Computed values

formula	space group	case	functional	remark	result	experiment
L12 PbPd3	-	-	r²SCAN	-	calculated density 12.95 g cm⁻³; atomization energy per atom 4.10 eV/atom; DOS at the Fermi level 0.175 per eV per atom	density = 13.32 g/cm³ (zvyagintsevite)
Zr3As2Se	Immm	-	r²SCAN	-	mean atomic volume 20.6 Å^3/atom	-
cubic Ca5Ge6Pd6	Im-3m	-	r²SCAN	-	mean atomic volume 19.9 Å^3/atom	volume = 19.88 Å³/atom (293 K, diffraction)
awaruite (FeNi3)	-	double counting: fixed, kelvin: 600	PBEsol+DMFT at 600 K with a fixed double counting	-	magnetic-ion contribution to the states at the poorer edge of the DMFT gap (0 if there is no gap or a wide band sets it) 0.0 %	-
cubic MgO6Pb2W	Fm-3m	-	HSE	without LO-TO splitting	highest optical phonon frequency at Γ 867 cm-1	-
orthorhombic Ba3Ge4K	Pmm2	-	r²SCAN	-	r2SCAN resistivity of a square wire of width 8 nm at 300 K 62.8 μΩ cm	-
hexagonal AsMnOs	P-62m	-	r²SCAN	-	largest local moment 3.91 μB; spontaneous magnetization 1.05 T; absolute DOS spin polarization at EF 35 %; E(lowest non-FM order) − E(FM) 10 meV per magnetic atom	-
LiSb2Te	P-3m1	-	r²SCAN	-	lowest plasma energy ħω_p over all polarisations 7.06 eV; integrated solar absorptance A_sol of an optically flat surface 10 %; quasi-static Q_LSPR (−ε1/ε2) at 350 nm 3.44; reflectivity at 350 nm 83 %; daylight transmittance at a film thickness of 10 nm 27 %; polarised reflectance contrast ΔR at 350 nm 4 points	-
orthorhombic HfSr2Te4	Pbam	-	r²SCAN+rVV10	-	total magnetic moment per atom 0.00 μB per atom	-
orthorhombic AlB6Tm2	Pbam	element: Al	r²SCAN, with a core hole	-	mean EB(Al 2p3/2) with the core hole included 73.15 eV; range of Al 2p3/2 core-level binding energies across sites 0.00 eV	-
cubic CaF6Zr	-	-	r²SCAN	-	mean atomic volume 19.4 Å^3/atom	-
monoclinic AlBO6Sc2	C2/m	-	GGA-PBEsol	-	total magnetic moment per atom 0.00 μB per atom	-
orthorhombic Cl4Li2Zn	Pmn21	-	r²SCAN+rVV10	-	formation energy per atom -1.81 eV/atom	-
tetragonal BrI3RbTl	I4mm	-	r²SCAN	-	total (electronic + ionic) dielectric constant 13.9	-
fluorite CdF2	Fm-3m	-	r²SCAN+rVV10	-	mean atomic volume 12.9 Å^3/atom	volume = 13.03 Å³/atom (diffraction)
tetragonal Ge6La3N11	P4bm	-	r²SCAN	-	mean atomic volume 14.2 Å^3/atom	-
orthorhombic BrGa2I	Amm2	-	r²SCAN+rVV10	-	total magnetic moment per atom 0.00 μB per atom	-
BiZnF6	P4/m	-	r²SCAN+rVV10	-	mean atomic volume 16.7 Å^3/atom	-
Ba2Cd2I	P63/mmc	-	GGA-PBEsol	-	resistivity of a square wire of width 8 nm at 300 K 53.2 μΩ cm	-
Hf3O4F4	Cmmm	-	HSE	-	mean atomic volume 13.6 Å^3/atom	-
double perovskite AgAsCl6Cs2	-	-	r²SCAN, averaged at 300 K	-	⟨mh*⟩ 0.45 m_0	-
trigonal ScSe2Tl	P-3m1	-	HSE	-	calculated band-gap energy 0.35 eV	-
Ni3CdInS2	R-3m	-	r²SCAN	-	calculated density 6.89 g cm⁻³; ΔE vs. competing phases 28 meV atom⁻¹; atomization energy per atom 3.78 eV/atom; DOS at the Fermi level 0.46 per eV per atom	-
Zr3Ti2Ir3H	P63/mcm	-	a learned potential, Reuss's bound at 300 K, on a structure that the potential relaxed and DFT didn't	-	Reuss-averaged bulk modulus BR at 300 K (ML potential) 178.1 GPa	-
RbK2F7	C2/m	-	r²SCAN+rVV10	-	formation energy per atom -1.86 eV/atom	-
cubic InLi2Y	Fm-3m	-	r²SCAN	-	resistivity ρ at 300 K 48.9 μΩ cm	-
orthorhombic CsCuSe3Zr	Cmcm	-	r²SCAN+rVV10	-	lowest optical phonon frequency 31 cm-1; top of the phonon spectrum at Γ with the LO–TO correction applied 247 cm-1; vibrational frequency of cesium moving in phase with its own copies 64 cm-1	-
tetragonal MoO6Y2	I41/acd	-	HSE	-	total magnetic moment per atom 0.00 μB per atom	-
tetragonal Au2La2Y	P4/mbm	-	r²SCAN	-	formation energy per atom -0.72 eV/atom	-
orthorhombic ClF5RbSb	Cmcm	-	GGA-PBEsol	-	total magnetic moment per atom 0.00 μB per atom	-
orthorhombic PtRb2S2	Immm	-	HSE	-	calculated lowest direct bandgap 3.06 eV	-
cubic OsSTe	P213	-	r²SCAN	-	formation energy per atom -0.23 eV/atom	-